Task: estimate the PET-OMAD-S (machine-learned potential) result for SnCu₂Ag (space group Pm, no. 6) (uniaxially strained by +3.6% along [001], zero transverse strain).
Answer: elastic strain energy 7.020 meV/atom and uniaxial normal stress (compression negative) 3.860 GPa

Q: What does PBEsol give for A-type La₂O₃ (remark: doubtful)?
A: The m_e* is 1.27 m0.

Q: What does PBEsol give for hcp Ni (space group P63/mmc) (-0.8% biaxial strain in the (11-20) plane)?
A: The frequency of the lowest Γ-point optical mode (negative values denote imaginary frequencies) is 143.8 cm-1.

Q: What does r2SCAN give for cubic perovskite BaLiH₃?
A: The atomic volume is 13 Å^3/atom.

Task: estimate the PBEsol result for Mo₃TaCN (space group Cm, no. 8).
Answer: electronic DOS in a window of about ±0.2 eV centered on the Fermi energy 0.551 states/eV per atom

Q: What does r2SCAN0 give for TiZrPb₂O₆ (space group Pmm2, no. 25)?
A: The computed E_gap is 4.4 eV.

Q: What does PBEsol give for Sc₄C₃N (space group Pm3̄m, no. 221)?
A: The atomic volume is 12 Å^3/atom.

Q: What does PET-OMat-S (machine-learned potential) give for ZrNb2MoN4 (space group P3m1)?
A: The isotropic shear modulus μ (Hill approximation) is 150.8 GPa, the E_VRH is 383.5 GPa, the C11 is 422.2 GPa, the C12 is 160.2 GPa, the C13 is 205.8 GPa and the C33 is 568.4 GPa.

Task: estimate the HSE06 result for wurtzite MgSe (space group P6₃mc, no. 186).
Answer: computed E_g (direct) 3.655 eV
When MgSe (zinc blende, F-43m) is measured, the band gap is 4.05 eV (300 K).

Task: estimate the LDA result for ReWS₄ (space group P6̄m2, no. 187) (at 2 gigapascals).
Answer: magnetic moment per atom 0.0 Bohr magnetons per atom

Task: estimate the HSE06@PBE result for an isolated sheet of Ga₂AlIn₃Se₆ (remark: doubtful).
Answer: IP 6.6 eV

Q: What does PBEsol give for NiPtGe₂ (space group Pmc2₁, no. 26) (uniaxial [010] strain of -2.4%)?
A: The atomic volume is 15 Å^3/atom.

Q: What does WC give for NaCl-type MgTe (remark: doubtful: it includes the strain energy of another functional's geometry)?
A: The ΔE relative to the WZ phase is -7.65 meV/atom.

Q: What does PET-MAD-S 1.6 (machine-learned potential) give for Li5TaO5 (space group C2/m) (+1.6% uniaxial strain along [100], other dimensions held)?
A: The elastic strain energy is 1.341 meV/atom and the uniaxial normal stress (compression negative) is 2.740 GPa.

Task: estimate the r2SCAN+D3(BJ) result for zinc-blende BP (space group F-43m).
Answer: atomic volume 12 Å^3/atom
Experimentally, it has a volume of 11.77 Å³/atom (diffraction).

Q: What does PBEsol give for Co4SnGe (space group P-6m2)?
A: The electronic DOS in a window of about ±0.2 eV centered on the Fermi energy is 1.555 states/eV per atom, the near-E_F spin polarization is -45.86 % and the largest local magnetic moment (spin contribution) is 0.728 μ_B.

Task: estimate the PBEsol result for GeSiO₄ (space group Cmmm, no. 65) (cell parameters taken from SnSiO₄) (remark: doubtful).
Answer: average high-frequency dielectric constant 4.673 and directionally averaged long-wavelength refractive index 2.162

Task: estimate the MACE-MPA-0 (machine-learned potential) result for Ga₃LuO₆ (space group Cm, no. 8).
Answer: atomic volume 13 Å^3/atom

Q: What does PBE+U give for TaVO4 (space group P-421m)?
A: The magnetic moment per atom is 0.3 Bohr magnetons per atom.

Task: estimate the PET-OMat-S (machine-learned potential) result for W2NbCN2 (space group Cm) (Cm order with 56% unlike pairs).
Answer: energy relative to the ordered Pm structure -3.879 meV/atom

Task: estimate the PBE result for ScFeLa₂O₆ (space group R3̄, no. 148) (remark: doubtful).
Answer: largest local magnetic moment (spin contribution) 0.933 μ_B

Q: What does PET-OMAD-S (machine-learned potential) give for WTa₅N₃ (space group Cm, no. 8) (biaxially strained by -1% in the (100) plane)?
A: The atomic volume is 13 Å^3/atom.

Task: estimate the PBEsol result for TiTaO4 (space group Cmmm) (-0.5% biaxial strain in the (100) plane).
Answer: electronic DOS in a window of about ±0.2 eV centered on the Fermi energy 0.548 states/eV per atom, near-E_F spin polarization 31.25 %, largest local magnetic moment (spin contribution) 0.344 μ_B, elastic strain energy 1.126 meV/atom and direction-averaged in-plane stress σ_ip (positive for tension) -2.734 GPa

Q: What does RPBE give for Ge₁₁Si (space group Cm, no. 8) (remark: doubtful: it includes the strain energy of another functional's geometry)?
A: The ΔH_f is 0.0 eV per atom.

Q: What does TPSS give for NiCu2Al (space group R-3m)?
A: The electronic DOS in a window of about ±0.2 eV centered on the Fermi energy is 0.602 states/eV per atom and the Fermi-surface average of v_F is 4.426 10⁵ m/s.

Task: estimate the HSE06 result for Cd2SSe (space group P3m1).
Answer: computed E_gap 1.8 eV

Q: What does PBEsol give for InBaP (space group I4₁md, no. 109) (at 3 gigapascals)?
A: The (V − V_0)/V_0 is -6.378 %.

Task: estimate the LDA result for TiGeO₄ (space group Cmmm, no. 65) (remark: doubtful: it includes the strain energy of another functional's geometry).
Answer: ΔH_f -2.7 eV per atom

Task: estimate the r2SCAN result for LaYAl2O6 (space group R32) (+1.5% biaxial strain in the (10-10) plane) (remark: doubtful: the cells may differ in a second way, such as a distortion that only some of them made, so their differences needn't come from the stated change).
Answer: computed E_gap 4.7 eV

Task: estimate the r2SCAN result for TiZr₄O₁₀ (space group Immm, no. 71).
Answer: computed E_g (direct) 2.283 eV

Task: estimate the LDA result for CuZnMg (space group Imma, no. 74) (uniaxial [100] strain of +2.4%) (remark: doubtful).
Answer: elastic strain energy 3.801 meV/atom and uniaxial normal stress (compression negative) 3.745 GPa

Q: What does PET-MAD-S 1.6 (machine-learned potential) give for WTiCP (space group P6̄m2, no. 187)?
A: The frequency of the lowest Γ-point optical mode (negative values denote imaginary frequencies) is 89.81 cm-1.